HSE06 hybrid DFT predicts that Mg$_{10}$Os$_4$SiH$_{24}$ (I4/m, #87) has a calculated band gap of 3.13 eV. r2SCAN meta-GGA gives Ti2MoSn (P4/mmm) a calculated band gap of 0.00 eV. HSE06 hybrid DFT predicts that Po$_2$O$_3$(SO$_4$) (Pmn2$_1$, #31) has a calculated band gap of 4.46 eV. HSE06 hybrid DFT gives BaSnAs$_2$O$_6$ (R-3m, #166) a calculated band gap of 4.16 eV. r2SCAN meta-GGA predicts that LiMg2MnH6 (R-3) (no spin) has a calculated band gap of 2.24 eV. r²SCAN+rVV10 gives CsHf$_3$Bi$_2$Sb$_3$ (P6$_3$/mmc, #194) a calculated band gap of 0.00 eV. HSE06 hybrid DFT predicts that TlSbF$_8$ (P-1, #2) has a calculated band gap of 5.01 eV. HSE06 hybrid DFT gives Li$_3$TcO$_5$ (P2$_1$/m, #11) a calculated band gap of 2.94 eV. HSE06 hybrid DFT gives SrBi$_2$O$_6$ (P-31m, #162) a calculated band gap of 2.76 eV. Experiment gives it an optical gap of 2.0 eV (diffuse reflectance). r2SCAN meta-GGA predicts that HoAl$_2$ (P6/mmm, #191) (remark: 4f levels left out) has a calculated band gap of 0.00 eV. r²SCAN+rVV10 gives BeGa2Br4 (P212121) a calculated band gap of 2.83 eV. HSE06 hybrid DFT gives La$_2$PO$_2$ (P-1, #2) a calculated band gap of 1.18 eV. HSE06+D3 gives chalcopyrite CuAlSe$_2$ a calculated band gap of 2.48 eV. Experiment gives CuAlSe2 (I-42d) a band gap of 2.74 eV (single crystal, 77 K, photoreflectance A exciton). PBE0 predicts that CsOH (Pnma, #62) has a calculated band gap of 5.56 eV. r2SCAN meta-GGA gives LuIrIn (Pnma, #62) a calculated band gap of 0.00 eV. r2SCAN meta-GGA gives LaNiH$_4$ (Cmcm, #63) a calculated band gap of 0.00 eV. DD-r²SCANH with spin-orbit coupling predicts that rhombohedral LaOF has a calculated band gap of 7.20 eV. r2SCAN meta-GGA predicts that ZnAl (P6$_3$/mmc, #194) has a calculated band gap of 0.00 eV. r2SCAN meta-GGA predicts that Th$_2$Ru$_2$SnC (Immm, #71) has a calculated band gap of 0.00 eV. r2SCAN meta-GGA predicts that UPt$_2$Si$_2$ (P4/nmm, #129) has a calculated band gap of 0.00 eV. As measured, UPt2Si2 (P4/nmm) has a band gap of 0 eV (CaBe2Ge2 type, a metal, no gap). DFT (PBE) gives BaRuGe (P4/nmm, #129) a calculated band gap of 0.00 eV. DD-r²SCANH gives C$_{11}$H$_9$O$_{10}$ (R-3, #148) a calculated band gap of 8.09 eV. HSE06 hybrid DFT gives BiBO3 (P21/c) a calculated band gap of 4.18 eV. r2SCAN meta-GGA gives Ti$_5$Ta$_2$C$_2$N$_6$ (P-1, #2) a calculated band gap of 0.00 eV.